DFT results

Task: estimate the rev-vdW-DF2 result for GeBiSe₃ [R-3, rhombohedral].
Answer: mean atomic volume 27.8 Å³ per atom

Task: estimate the SevenNet-0 (machine-learned potential) result for MgCd7SeTe7 [Pmm2].
Answer: mean atomic volume 35.2 Å³ per atom

Task: estimate the r2SCAN+rVV10 result for Cu₃GeO₄ [I-42m, tetragonal].
Answer: mean atomic volume 11.5 Å³ per atom

Q: What does optB88-vdW give for Sr2PtZn3Ga4 [P-4m2]?
A: The mean atomic volume is 21.0 Å³ per atom.

Q: What does r2SCAN+SOC give for LuNiGa₅ [P4/mmm, tetragonal] ((001) biaxial strain, ε = +4.5%)?
A: The mean atomic volume is 17.6 Å³ per atom.

Q: What does HSE06+D3 give for NS3F [Pc]?
A: The mean atomic volume is 21.1 Å³ per atom.

Q: What does PBEsol+U give for Gd3Pt2AuIn3 [P-62m]?
A: The mean atomic volume is 21.9 Å³ per atom.

Q: What does MACE-MPA-0 (machine-learned potential) give for Ti5TaSb2 [P-4m2] (-2% uniaxial strain along [001])?
A: The mean atomic volume is 17.5 Å³ per atom.

Task: estimate the PET-MAD-S 1.6 (machine-learned potential) result for K2CaZrSe4 [P2/m].
Answer: mean atomic volume 28.0 Å³ per atom

Q: What does HSE06+D3 give for CH4N2Te [P21212] (at 0.5 GPa)?
A: The mean atomic volume is 13.4 Å³ per atom.

Q: What does PBEsol give for Hf₅Al₂N₃ [R-3m, rhombohedral] (ε_[11-20] = -0.5%, uniaxial)?
A: The mean atomic volume is 14.5 Å³ per atom.

Task: estimate the rev-vdW-DF2 result for HfNbSe₂Te₂ [C2/m, monoclinic] ((100) biaxial strain, ε = -1%).
Answer: mean atomic volume 25.3 Å³ per atom

Task: estimate the PBEsol result for Al2F3 [C2/m] (remark: doubtful: two programs disagree under PBEsol).
Answer: mean atomic volume 17.2 Å³ per atom

Q: What does PET-OMat-S (machine-learned potential) give for Ta₂RhAuCo₂Cd₂ [P-4m2, tetragonal] ((110) biaxial strain, ε = +1%)?
A: The mean atomic volume is 16.1 Å³ per atom.

Task: estimate the PBEsol result for Pt₆In₈Si [R-3, rhombohedral].
Answer: mean atomic volume 19.2 Å³ per atom

Task: estimate the rSCAN result for elpasolite Cs₂NaYBr₆ ((001) biaxial strain, ε = -0.8%).
Answer: mean atomic volume 35.8 Å³ per atom
Experimentally, unstrained Cs2NaYBr6 (Fm-3m) has a volume of 36.12 Å³/atom (diffraction).